Calculated properties

wadsleyite-type zinc orthosilicate, As_{O} (site 1 of 4), 1 out of 16 / HSE06 / calculated maximum gap around the Fermi energy: 1.411 eV / calculated energy of the lowest unoccupied state relative to the highest occupied state: 1.411 eV / net spin magnetic moment per cell: 1 Bohr magnetons / largest local magnetic moment (spin contribution): 0.383 Bohr magnetons [measured: undoped Zn2SiO4 (willemite, R-3): band gap 5.4 eV]
Cu3PSe4 [Pmn21], Si substituting for P, 1 in 4 / PBEsol / calculated maximum gap around the Fermi energy: 0.335 eV / calculated energy of the lowest unoccupied state relative to the highest occupied state: 0.000 eV [measured: undoped Cu3PSe4 (Pmn21): band gap 1.35 eV (optical band gap)]